Simulation summary

Sc2Ni2Zn3 [C2/m, no. 12] / DFT (r2SCAN) / V/N: 15 Å³ per atom
Sr2Ca6Mg [P-6m2, no. 187] / DFT (r2SCAN) / V/N: 44 Å³ per atom
Sr2TaVO6 [I4/m] / r²SCAN+U / V/N: 12 Å³ per atom
YMg3Cu8 [R3m] / DFT (r2SCAN) / V/N: 15 Å³ per atom
Th2Fe17 [R-3m, no. 166] / DFT (r2SCAN) / V/N: 14 Å³ per atom [lab value: volume 13.95 Å³/atom (diffraction)]
MnPd8Al2 [Immm, no. 71] / DFT (r2SCAN) / V/N: 15 Å³ per atom
Ac3CoMn2O9 [P-3m1, no. 164] / r²SCAN+U / V/N: 12 Å³ per atom
ScRh4In3 [I4/mmm, no. 139] / DFT (r2SCAN) / V/N: 16 Å³ per atom
Hf8Pd3Cu [P4/mmm, no. 123] / DFT (r2SCAN) / V/N: 19 Å³ per atom
KSb3O4Cl2 [Amm2, no. 38] / DFT (r2SCAN) / V/N: 18 Å³ per atom
BaLa5Se6 [C2/m] / r²SCAN+rVV10 / V/N: 29 Å³ per atom
Hf2TiPtN [P4/mmm, no. 123] / DFT (r2SCAN) / V/N: 16 Å³ per atom
Sr4InGe3 [Pmm2, no. 25] / DFT (r2SCAN) / V/N: 31 Å³ per atom
RbC2N2I3 [Pmmn] / r²SCAN+rVV10 / V/N: 29 Å³ per atom
SrP6N12H4 [Fmm2] / DFT (r2SCAN) / V/N: 11 Å³ per atom
Ba4SbIBr2 [P2/m] / r²SCAN+rVV10 / V/N: 39 Å³ per atom